Calculated properties

compound, space group, case, functional, remark, result, observed
alpha-quartz-type FePO4, P3121, -1.5% biaxial strain in the (11-20) plane, PBE0, not the ground state, largest atomic spin magnetic moment 4.204 μB, "FePO4 (Pnma): ordered moment 4.15 μB (for Fe, at 2 K, by neutron diffraction, on a powder)"
VO, #166, -1% uniaxial strain along [0001], PBEsol+U, -, largest atomic spin magnetic moment 2.523 μB, -
Cs2TlFeF6, #225, +3.38% shear strain between [110] and [001], DFT-LDA, -, largest atomic spin magnetic moment 4.078 μB; strain energy Es 0.686 meV atom⁻¹; shear stress 0.364 GPa, -
LuScFe2O6, #1, -, PBE+U, -, largest atomic spin magnetic moment 4.260 μB, "LuScFe2O6 (alloy, P63cm): ordered moment 3.5 μB (for Fe, 5 K, neutron powder diffraction)"
Li2MnN2, #164, -, HSE, -, largest atomic spin magnetic moment 3.143 μB, -
VSnS4, #164, -, optB88-vdW, -, largest atomic spin magnetic moment 1.201 μB, -
Lu3Al5VO14, P321, -, r²SCAN, -, largest atomic spin magnetic moment 1.000 μB, -
CoNiO3, #148, -, PBE+U, -, largest atomic spin magnetic moment 1.670 μB, -
NiBi2S2Te2, -, sheet, PW91, -, largest atomic spin magnetic moment 1.111 μB, -
Rb2PdNi3O6, #12, -, r²SCAN, -, largest atomic spin magnetic moment 0.070 μB, -
Cr3NiP4O16, #6, -, PBE+U, -, largest atomic spin magnetic moment 2.920 μB, -
PbMnCl6, Pmma, -, DFT-LDA, -, largest atomic spin magnetic moment 3.633 μB, -
Cs2MgNiF6, #123, -, PBE+U, -, largest atomic spin magnetic moment 1.840 μB, -
double perovskite Ba2NiMoO6, #225, -, LAK, -, largest atomic spin magnetic moment 1.722 μB, "ordered moment 2.04 μB (for Ni, neutron powder diffraction)"
CsInVO4, #44, -, r²SCAN, -, largest atomic spin magnetic moment 0.870 μB, -
MnS, #36, -1.5% uniaxial strain along [100], GGA-PBEsol, -, largest atomic spin magnetic moment 3.763 μB; strain energy Es 0.813 meV atom⁻¹; axial stress under uniaxial loading (tensile positive) -0.721 GPa, "unstrained MnS (α, Fm-3m): ordered moment 5 μB (for Mn, 4.2 K)"
ordered VS1.5Se0.5, -, "atomically thin sheet, +2% biaxial strain in its plane", HSEsol, "doubtful: the run may have ended in a false, metastable or unconverged electronic or spin state", largest atomic spin magnetic moment 1.262 μB, -
olivine LiFePO4, -, +0.5% uniaxial strain along [100], GGA-PBEsol, not the ground state, largest atomic spin magnetic moment 3.584 μB; strain energy Es 0.035 meV atom⁻¹; axial stress under uniaxial loading (tensile positive) 0.548 GPa, "unstrained LiFePO4 (olivine, Pnma): ordered moment 3.93 μB (single crystal, for Fe, 10 K, single-crystal neutron diffraction)"
GdN, Fm-3m, "+1% biaxial strain in the (110) plane, other dimensions held", GGA-PBE, -, largest atomic spin magnetic moment 6.805 μB; strain energy Es 3.150 meV atom⁻¹; average in-plane stress (tensile positive) 3.506 GPa, "GdN (Fm-3m): ordered moment 7 μB (film, 79.4 nm, for Gd, SQUID saturation magnetisation)"
Eu2Cu3P2As2, #72, -, PBE+U, -, largest atomic spin magnetic moment 6.710 μB, -
CdFeNi4O8, F-43m, -, PBE+U, -, largest atomic spin magnetic moment 4.180 μB, -
CoF2, P42/mnm, -3% biaxial strain in the (001) plane, GGA-PBE, -, largest atomic spin magnetic moment 2.627 μB, "unstrained CoF2 (rutile, P42/mnm): ordered moment 2.57 μB (powder, for Co, neutron diffraction)"
NiTeO4, #14, -, r²SCAN, -, largest atomic spin magnetic moment 1.680 μB, -
Hf5MnSn3, P63/mcm, -, GGA-PBE, -, largest atomic spin magnetic moment 0.150 μB, -